Simulation summary

CSi₇ [P3m1, trigonal] by GFN1-xTB (tight binding) -> cell volume per atom 19.3 Å³/atom
Si₂CGe [R3m, rhombohedral] by PBE -> cell volume per atom 15.5 Å³/atom
intermetallic Fe₂CoNi [P4mm, tetragonal] by EAM (force field) (remark: doubtful: it relaxed to a cell whose proportions differ from the given one's by over 8%) -> cell volume per atom 11.5 Å³/atom
Ni₁₆Nb₆Ge₆Si [Fm3̄m, cubic] by PBE -> cell volume per atom 12.9 Å³/atom
lithium nickel hafnium sulfide (Li₂NiHfS₄) [P2/m, monoclinic] by PBEsol -> cell volume per atom 16.4 Å³/atom
Ge₂BiSbTe₅ [R3m, rhombohedral] by rev-vdW-DF2 -> cell volume per atom 31.3 Å³/atom
TlF [Pm-3m] by LDA -> cell volume per atom 17.2 Å³/atom [lab value: TlF (Pma2): volume 21.63 Å³/atom (diffraction)]
ZrTaSi2 [Pmmm] by PET-OMAD-S (machine-learned potential) -> cell volume per atom 16.4 Å³/atom
alpha-quartz SiO2 [P3221] by BKS (force field) -> cell volume per atom 12.7 Å³/atom [lab value: volume 12.58 Å³/atom (298 K, diffraction)]
hafnium cobalt nickel silicide (HfCoNiSi₂) [F222, orthorhombic], F222 order by PBE -> cell volume per atom 13.6 Å³/atom
PbLi₂GeS₄ [C2/m, monoclinic] by PBE -> cell volume per atom 20.9 Å³/atom
cadmium tin sulfide (CdSn₃S₄) [R3̄m, rhombohedral], -1.5% uniaxial strain along [0001] by PET-MAD-S 1.6 (machine-learned potential) -> cell volume per atom 23.4 Å³/atom
ordered In₀.₂₅Al₀.₇₅N [Cm, monoclinic] by PBEsol -> cell volume per atom 11.6 Å³/atom
CoBaSO [Cmcm, orthorhombic], +2% biaxial strain in the (100) plane by PET-OMat-S (machine-learned potential) -> cell volume per atom 20.8 Å³/atom
Pb₂SbNbO₆ [P4/mmm, tetragonal] by MACE-MPA-0 (machine-learned potential) -> cell volume per atom 14.8 Å³/atom
Ge₄C [C2/m, monoclinic] by GFN1-xTB (tight binding) -> cell volume per atom 19.3 Å³/atom
tantalum niobium nitride (Ta₂NbN₃) [Pmc2₁, orthorhombic], +1% biaxial strain in the (100) plane by PET-OMat-S (machine-learned potential) -> cell volume per atom 11.8 Å³/atom
face-centered cubic Li by PET-MAD-S 1.6 (machine-learned potential) -> cell volume per atom 21.0 Å³/atom [lab value: volume 21.35 Å³/atom (diffraction)]
Ba2TiTaO6 [P4/mmm] by PBEsol -> cell volume per atom 13.1 Å³/atom
intermetallic TiTa₂NbCo₈ [P3m1, trigonal] by revTPSS (remark: doubtful) -> cell volume per atom 12.2 Å³/atom
GeBr₄ [P4̄3m, cubic], +3% biaxial strain in the (001) plane by LDA -> cell volume per atom 32.9 Å³/atom [lab value: unstrained GeBr4 (P21/c): volume 34.68 Å³/atom (93 K, diffraction)]
α-SnSe [Pnma] by LDA -> cell volume per atom 25.6 Å³/atom [lab value: SnSe (Fm-3m): volume 27.27 Å³/atom (diffraction)]
hafnium platinum sulfide (HfPtS₄) [P2/m, monoclinic], +2% biaxial strain in the (100) plane by optB86b-vdW -> cell volume per atom 20.8 Å³/atom
nickel germanide (Ni₂Ge) [P6₃/mmc, hexagonal], at 1.5 GPa by r²SCAN -> cell volume per atom 11.4 Å³/atom
C40 VSi2 [P6222] by MACE-MPA-0 (machine-learned potential) -> cell volume per atom 12.6 Å³/atom [lab value: volume 12.82 Å³/atom (diffraction)]
intermetallic VRh₂Sn [I4/mmm, tetragonal], +0.5% biaxial strain in the (001) plane by PET-OMat-S (machine-learned potential) -> cell volume per atom 15.5 Å³/atom [lab value: unstrained VRh2Sn (I4/mmm): volume 15.04 Å³/atom (diffraction)]
Ga2TeSe [R3m] by LDA -> cell volume per atom 26.1 Å³/atom
rutile VO₂, +0.8% biaxial strain in the (001) plane by PBEsol -> cell volume per atom 9.7 Å³/atom [lab value: unstrained VO2 (P42/mnm): volume 9.77 Å³/atom (diffraction)]
ordered Cd₀.₅Hg₀.₅S [Pmm2, orthorhombic], -3% biaxial strain in the (100) plane by PBE -> cell volume per atom 25.7 Å³/atom
Ge₂InBiTe₅ [P3m1, trigonal] by rev-vdW-DF2 -> cell volume per atom 30.3 Å³/atom
bcc In by PBEsol -> cell volume per atom 25.5 Å³/atom [lab value: In (I4/mmm): volume 26.14 Å³/atom (diffraction)]
rubidium lithium bismuth chloride (Rb₂LiBiCl₆) [P4/mmm, tetragonal] by PET-MAD-S 1.6 (machine-learned potential) -> cell volume per atom 30.5 Å³/atom